DFT results

Ca1 F6 Mn1 (space group Fm-3m)
functional: PBEsol
net magnetic moment: 0.4 μB/atom

As1 Te1 U1 (space group P4/nmm)
functional: PBEsol
net magnetic moment: 0.7 μB/atom
observed: As1 Te1 U1 (I4/mmm): saturation moment per atom 0.43 μB (magnetization)

Ga1 Mn2 Mo1 (space group P4/mmm), (110) face, 6.3 Å thick film
functional: PBEsol
remark: doubtful
net magnetic moment: 0.7 μB/atom

Ni5 Ru1 (space group Pmmn)
functional: r2SCAN
net magnetic moment: 0.9 μB/atom

K2 O4 Os1 Rb1 (space group I-4m2), (100) face, 12.7 Å thick film
functional: HSE06
net magnetic moment: 0.1 μB/atom

Co5 Rh2 (space group R-3m)
functional: r2SCAN
net magnetic moment: 1.6 μB/atom

Au3 Mn1 (space group P63/mmc), (0001) face, 4.7 Å thick film
functional: HSE06
remark: not the ground state
net magnetic moment: 1.2 μB/atom

GdCu2Ge2 (space group I4/mmm), (100) surface, 6.0 Å film
functional: r2SCAN+SOC
net magnetic moment: 1.5 μB/atom

Co2 Ni3 Pt1 (space group R-3m), (0001) face, 18.5 Å thick film
functional: PBEsol
net magnetic moment: 1.0 μB/atom

Ba1 Fe1 N3 (space group C2/m), (010) face, 4.4 Å thick film
functional: HSE06
net magnetic moment: 0.2 μB/atom

Cu1 Fe1 Sb1, film, in (11-20) orientation,, ca. 8 Å thick, outermost copper exchanged for gold
functional: r2SCAN
net magnetic moment: 0.9 μB/atom

Cr1 Ga1 Ir1 Ru1 (space group F-43m), (110) face, 4.2 Å thick film
functional: PBEsol
remark: not the ground state
net magnetic moment: 0.0 μB/atom

Cu2 Fe1 Pt3 (space group Cmmm), (010) face, 5.8 Å thick film
functional: WC
net magnetic moment: 0.7 μB/atom

Co7 Ir1 Ni2 (space group C2/m), (100) face, 12.5 Å thick film
functional: LDA
net magnetic moment: 1.3 μB/atom

Hf4 Mn1 Rh3 (space group P4/mmm), (110) face, 4.5 Å thick film
functional: r2SCAN
net magnetic moment: 0.3 μB/atom

Mn1 Ni1 Sn1 (space group P63/mmc)
functional: HSE06
net magnetic moment: 1.4 μB/atom